At the vdW-DF3-opt2 level, trigonal Zr4ONCl4 (P-3m1, no. 164) shows a volume of 17.8 Å³/atom.
At the G0W0 with spin-orbit coupling level, monoclinic sodium bismuth sulfide (NaBiS2) (C2/c, no. 15) shows a theoretical band gap of 0.92 eV. In experiments on NaBiS2 (alloy, Fm-3m), the band gap is 1.4 eV (nanostructure, optical absorption).